Simulation summary

crystal, symmetry, method, vibrationally corrected PBEsol equilibrium volume at 300 K [Å³/atom], observed
chromium diboride, R-3m, "PBEsol, at 300 K with vibrations", 7.75, CrB2 (P6/mmm): volume 7.82 Å³/atom (diffraction)